KCN [Cc], (010) facet, 4.4 Å thick / LDA / electron affinity χ 1.23 eV
BiSeI [P2₁/m], nanosheet, 3-layer stack / LAK / electron affinity χ 4.35 eV; vs lab value: BiSeI (Pnma): electron affinity 4.1 eV (film, UPS ionisation energy minus the measured optical gap)
ordered Hg₀.₄Zn₀.₆S [Imm2], (100) facet, 7.8 Å thick / r2SCAN+rVV10 / electron affinity χ 4.28 eV
Ag₂SnSSe₂ [Cmc2₁], (010) facet, 3.6 Å thick / HSE06 / electron affinity χ 3.87 eV
CaAl₂Se₄, (100)-oriented film, thickness ≈ 7 Å, indices referred to the ordered cell / HSE06 / electron affinity χ 2.90 eV
InGaNSb [Pmn21], (100) surface, 11.5 Å film / HISS (remark: doubtful: this k-mesh is coarse for a metal) / electron affinity χ 4.08 eV
CsNa2TaS4 [I-42m], (100) surface, 7.2 Å film / HSE06 / electron affinity χ 2.69 eV
ordered GaSe₀.₅S₀.₅, neutral S-on-Ga antisite (next to 1 Ga, 2 S and 1 Se) in a sheet, 32-atom supercell / PBEsol+D3 (remark: doubtful) / electron affinity χ 5.16 eV
CuInS₂ [Pnma], (100) facet, 12.8 Å thick / r²SCAN / electron affinity χ 4.81 eV; vs lab value: CuInS2 (chalcopyrite, I-42d): electron affinity 4.04 eV
PrAlH₆ [R3̄m], (112̄0) facet, 6.3 Å thick / PBEsol / electron affinity χ 4.13 eV
TlI3 [Pnma], (001) surface, 9.6 Å film / optPBE-vdW / electron affinity χ 4.42 eV
GaAl2N3 [Cc], (010) surface, 9.4 Å film / rev-vdW-DF2 / electron affinity χ 3.51 eV
CdI₂, Cd-site Hg in a sheet, 1 out of 12 / r²SCAN / electron affinity χ 4.42 eV
InGa2Al3P6 [C2], (100) surface, 11.7 Å film / PBEsol / electron affinity χ 4.45 eV
HfSnS₄ [C2/c], nanosheet, 2-layer stack / r2SCAN+D3(BJ) / electron affinity χ 5.68 eV
ZrSnO₄ [C2/c], (010) facet, 10.6 Å thick / HSE06 / electron affinity χ 3.92 eV